First-principles data

Formula	Space group	System	Method	Remark	Result	experiment
Mg3Sb2As2P2	Cmm2	+1% uniaxial strain along [010]	GGA-PBEsol	-	V/N 26.5 Å3/atom	-
N2RuZr	R-3m	biaxial ε_∥ = -1%, (0001) plane	PET-OMAD-S+D3(BJ) (machine-learned potential)	-	energy difference ΔE with respect to the unstrained lattice 3.924 meV atom⁻¹; mean in-plane stress (negative in compression) -6.211 GPa	-
Ag3In	Cmmm	-	LAK	-	average DOS within approximately ±0.2 eV of the Fermi level 0.259 states/eV per atom	-
Al3AsGa3P5	P1	P = 0.5 GPa	GFN1-xTB (tight binding)	-	V/N 21.8 Å3/atom	-
Mg4MnO5	R-3m	uniaxially strained by -1.6% along [0001]	PBEsol+U	-	largest local spin magnetic moment μ_spin 4.635 Bohr magnetons	-
L12 Co3Ti	-	-	GGA-PBEsol	-	lattice constant a 3.556 Å; mass density 8.299 g/cm3; avg. NN distance r_NN 2.514 Å; min. Co–1NN distance 2.514 Å; maximum first-shell bond length around cobalt 2.514 Å	a = 3.612 Å (295 K)
CuNiSn	I4/mmm	-	GGA-PBEsol	-	average DOS within approximately ±0.2 eV of the Fermi level 0.430 states/eV per atom	-
PtCuAl3	I4mm	-	DFT-LDA	doubtful: it includes the strain energy of another functional's geometry	formation energy per atom -0.42 eV atom⁻¹	-
MgZnIn4O8	F-43m	-	r²SCAN	-	theoretical E_g (direct) 2.040 eV	-
Bi2Sb2S3Se3	R3m	at 3 GPa	PET-OMat-S+D3(BJ) (machine-learned potential)	-	V/N 24.3 Å3/atom	-
CrGe3La	P6_3/mmc	uniaxially strained by -3% along [11-20]	r²SCAN	-	magnetic moment per atom 0.37 Bohr magnetons per atom	unstrained CrGe3La (hexagonal, P63/mmc): saturation moment per atom = 0.25 μB
B2SiV5 T2 phase	-	+2% axial strain along [110] at fixed cross-section	r²SCAN	-	average DOS within approximately ±0.4 eV of the Fermi level 0.412 states/eV per atom; energy difference ΔE with respect to the unstrained lattice 6.398 meV atom⁻¹; uniaxial stress σ (positive in tension) 9.023 GPa	-
Ba3NAs	Pm-3m	-	PBE0	-	theoretical E_g (direct) 0.858 eV	-
CaSr	P4/mmm	-	r²SCAN	-	min. optical phonon freq. at Γ (imag. as negative) 104.5 cm-1	-
NbO2	I4_1/amd	-	DFT-LDA	-	formation energy per atom -2.95 eV atom⁻¹	NbO2 (I41/a): formation enthalpy = -796.2 kJ/mol (298 K)
LiPd	P-6m2	-	GGA-PBE	-	average DOS within approximately ±0.2 eV of the Fermi level 0.327 states/eV per atom; mean magnitude of the group velocity on the Fermi surface 7.327 10⁵ m/s	-
O2Sc2Se	I4/mmm	-	GGA-PBEsol	-	V/N 14.5 Å3/atom	-
CoRu5	P-3m1	-	GGA-PBEsol	-	theoretical energy band gap 0.00 eV	-
MoN6Nb2Ta2V	P-6	uniaxially strained by +3% along [0001]	r²SCAN	-	lattice constant a 5.125 Å; lattice constant c 5.901 Å; mass density 9.634 g/cm3; avg. NN distance r_NN 2.060 Å; min. Nb–1NN distance 2.167 Å; maximum first-shell bond length around niobium 2.185 Å	-
CoFe2Mn	Pmmm	uniaxially strained by -0.75% along [100]	GGA-PBEsol	-	V/N 10.9 Å3/atom	-
O5SnW	I4mm	-	GGA-PBE	-	formation energy per atom -1.63 eV atom⁻¹	-
B2 GaNi	-	with the lattice vectors of NiAl	GGA-PBEsol	-	magnetic moment per atom 0.00 Bohr magnetons per atom	-
MoS4W	-	2D sheet, uniaxial strain ε_yy = +0.75%, y in-plane and ⊥ shortest lattice vector	r²SCAN	-	conduction band minimum below the vacuum level 4.30 eV	-
Se3Sn2TeZn2	Pmmm	-	PET-OMat-S (machine-learned potential)	without LO-TO splitting	highest phonon wavenumber at q = 0 (without LO–TO splitting) 135 cm-1	-
tetragonal InLiO2	-	biaxial ε_∥ = +1.5%, (001) plane	GGA-PBEsol	-	energy difference ΔE with respect to the unstrained lattice 3.124 meV atom⁻¹; mean in-plane stress (negative in compression) 3.145 GPa	-
BCa3N3	P4/mmm	+2.25% axial strain along [100] at fixed cross-section	PET-OMat-S (machine-learned potential)	-	energy difference ΔE with respect to the unstrained lattice 3.534 meV atom⁻¹; uniaxial stress σ (positive in tension) 3.381 GPa	-
MoN2Zr	P-6m2	-	MACE-MPA-0 (machine-learned potential)	without LO-TO splitting	highest phonon wavenumber at q = 0 (without LO–TO splitting) 488 cm-1	-
GaSbTi	Fdd2	biaxial ε_∥ = +1.6%, (010) plane	MACE-MPA-0 (machine-learned potential)	-	energy difference ΔE with respect to the unstrained lattice 4.202 meV atom⁻¹; mean in-plane stress (negative in compression) 2.228 GPa	-
Sc5In3N8	Pmm2	-	PW91	doubtful: it includes the strain energy of another functional's geometry	formation energy per atom -1.08 eV atom⁻¹	-
C5Nb2Si3	R3m	P = 4 GPa	DFT-LDA	-	V/N 11.4 Å3/atom	-
HfSSe	P-3m1	ordered, space group P-3m1, 12% unlike pairs	PBE+D3(BJ)	-	energy relative to the P3m1 ordering with 25% unlike pairs -0.279 meV atom⁻¹	-
Pd2Ni2GeSi3	Pm	-0.75% biaxial strain in the (001) plane	GGA-PBEsol	-	average DOS within approximately ±0.2 eV of the Fermi level 0.337 states/eV per atom; energy difference ΔE with respect to the unstrained lattice 1.247 meV atom⁻¹; mean in-plane stress (negative in compression) -1.743 GPa	-